Calculated properties

| crystal | space group | functional | atomic volume [Å³/atom] | observed |
|---|---|---|---|---|
| Pb2ZrTiO6 | I4/m | RPBE | 13.7 | - |
| O2Sn | I-4 | PBE | 24.1 | O2Sn (P42/mnm): volume = 11.97 Å³/atom (diffraction) |